Q: What does PBEsol give for SrSbS2Cl (C2/m, no. 12) (remark: without LO-TO splitting)?
A: The highest phonon wavenumber at q = 0 (without LO–TO splitting) is 319 cm-1.

Task: estimate the RPA@r²SCAN result for GaGeP (P3m1, no. 156).
Answer: heat of formation -0.3 eV per atom

Q: What does HSE06 give for SnInAlSrO6 (R3, no. 146)?
A: The frequency of the highest optical mode at Γ in the computed cell is 690.0 cm-1 and the enthalpy of mixing ΔH_mix from the R3 end members SrIn2SnO6 and SrAl2SnO6 is -2.190 meV/atom.

Q: What does r2SCAN give for Sn2SiGe2 (Imm2)?
A: The mass per unit volume is 5.088 g/cm3, the mean distance to the closest neighbouring atom is 2.549 angstrom, the unit-cell parameter a is 4.211 angstrom, the unit-cell edge length b is 4.232 angstrom, the c is 30.09 angstrom and the mean bond length at the Si site for 4-fold coordination is 2.508 angstrom.

Task: estimate the vdW-DF3-opt2 result for InP (indium phosphide) (P63/mmc, no. 194).
Answer: mean atomic volume 21 Å^3/atom
As measured, InP (F-43m) has a volume of 25.41 Å³/atom (diffraction).

Q: What does r2SCAN give for Ba2ZrTiN4 (P4mm) (-1.2% biaxial strain in the (001) plane)?
A: The computed lowest direct bandgap is 1.201 eV.

Q: What does PBEsol give for Ag2AuSc (I4/mmm, no. 139)?
A: The unit-cell parameter a is 4.074 angstrom, the c is 8.382 angstrom, the mass per unit volume is 10.93 g/cm3 and the mean distance to the closest neighbouring atom is 2.881 angstrom.

Task: estimate the MS1 result for Tl2YLaS4 (P2/m, no. 10).
Answer: harmonic average of the effective mass of holes over crystal directions 0.401 m0